DFT results

Q: What does GFN1-xTB (tight binding) give for ordered Si0.5Sn0.5 (Fm-3m)?
A: The V/N is 19.6 Å³ per atom.

Task: estimate the DFT (PBE) result for RuCo (R-3m) (remark: not the ground state; doubtful: it includes the strain energy of another functional's geometry).
Answer: formation energy from the elements 0.21 eV/atom

Q: What does DFT (PBEsol) give for ordered Si0.5Ge0.5 (Cm) (uniaxial [100] strain of -3%)?
A: The E_strain is 10.62 meV per atom and the σ (uniaxial, tension positive) is -4.871 GPa.

Task: estimate the DFT (PBEsol) result for lanthanum nitride (LaN) (Fm-3m) (same cell size and shape as LaO).
Answer: density of electronic states g(E) within roughly 0.2 eV on either side of the Fermi level 0.239 states/eV per atom, ⟨vF⟩ 4.105 10⁵ m/s, polycrystalline shear modulus in the Voigt-Reuss-Hill approximation 74.66 GPa, Young's modulus E in the Hill approximation 196.1 GPa, C11 305.9 GPa and C12 109.8 GPa

Measurements on GaP0.5As0.5 (alloy, F-43m) find a smallest direct gap of 2.04 eV (polycrystal, 1e+17 carriers per cm³, 300 K, electroreflectance).
Task: estimate the hybrid DFT (HSE06) result for ordered GaP0.5As0.5 (R3m).
Answer: computed Eg^dir 1.610 eV

Task: estimate the DFT (PBEsol) result for TiNiGe2Si2 (C2).
Answer: minimum first-shell coordination distance d_min of Ti 2.547 angstrom and first-shell Ti bond distance (max.) 2.782 angstrom

Task: estimate the DFT (PBEsol) result for K3PCl6 (Fm-3m).
Answer: computed Eg^dir 2.920 eV

Q: What does GFN1-xTB (tight binding) give for In3Al2P5 (I-4m2) (+2% biaxial strain in the (001) plane)?
A: The V/N is 24.7 Å³ per atom.

Q: What does DFT (PBEsol) give for In6P2As3Sb (P3m1)?
A: The V/N is 22.7 Å³ per atom.

Q: What does PET-OMat-S (machine-learned potential) give for Ti7NiSi8 (Cm)?
A: The V/N is 14.7 Å³ per atom.

Task: estimate the PBE+U result for Ca4CrO6 (C2/c).
Answer: formation energy from the elements -2.99 eV/atom

Q: What does MEAM (force field) give for CoCu (P-6m2) (uniaxial [11-20] strain of -1.6%)?
A: The V/N is 11.6 Å³ per atom.

Q: What does DFT (PBE) give for InGa2Al3P6 (P31m)?
A: The formation energy from the elements is -0.48 eV/atom.

Task: estimate the DFT (PBE) result for ordered Zn0.875Hg0.125S (P3m1).
Answer: harmonic mean of the directional hole effective masses 0.394 m_e

Q: What does rev-vdW-DF2 give for WMoP2I2 (Pmc21) (+2% uniaxial strain along [001])?
A: The density of electronic states g(E) within roughly 0.4 eV on either side of the Fermi level is 0.615 states/eV per atom, the E_strain is 3.003 meV per atom and the σ (uniaxial, tension positive) is 2.230 GPa.

Q: What does PET-OMat-S (machine-learned potential) give for Cu2InScO4 (P-3m1) (+1.5% biaxial strain in the (11-20) plane)?
A: The E_strain is 5.179 meV per atom and the mean in-plane normal stress in the tension-positive convention is 4.012 GPa.

Task: estimate the DFT (PBEsol) result for Zn2SnGeO6 (R3) (+2.25% biaxial strain in the (0001) plane, other dimensions held).
Answer: electron band mass 0.18 m_e

Task: estimate the DFT (PBEsol) result for Sr3TiO5 (I4/mcm).
Answer: formation energy from the elements -2.99 eV/atom

Q: What does DFT (PBE) give for CdMnTe2 (Cm) ((001)-plane biaxial strain: +1.5%)?
A: The electron band mass is 0.13 m_e.

Q: What does DFT (PBE) give for PbRuO3 (Pm-3m) (on the lattice of BaRuO3)?
A: The computed electronic band gap is 0.00 eV.

Task: estimate the DFT (PBEsol) result for GeTeSe4 (Cmmm) (at 1.5 gigapascals).
Answer: unit-cell parameter a 8.820 angstrom, unit-cell edge length b 9.046 angstrom, length of lattice vector c 3.858 angstrom, D_calc 5.569 g/cm³, ⟨dNN⟩ 2.587 angstrom and minimum first-shell coordination distance d_min of Ge 2.538 angstrom

Experimentally, unstrained AlSb (F-43m) has a highest zone-centre phonon of 319 cm⁻¹ (infrared reststrahlen reflectivity).
Task: estimate the DFT (PBEsol) result for zinc-blende aluminum antimonide (uniaxial [001] strain of -1.5%) (remark: without LO-TO splitting).
Answer: highest-frequency Γ mode without LO–TO splitting 313 cm⁻¹

Task: estimate the RPBE result for MoSi3O8 (P-4m2) (at 12 gigapascals).
Answer: density of electronic states g(E) within roughly 0.4 eV on either side of the Fermi level 0.196 states/eV per atom, spin polarization near EF -12.77 % and highest spin moment of any atom 0.336 μ_B

Task: estimate the PET-OMat-S (machine-learned potential) result for LaIrGe (I4_1md) (uniaxial [001] strain of +0.8%).
Answer: V/N 23.1 Å³ per atom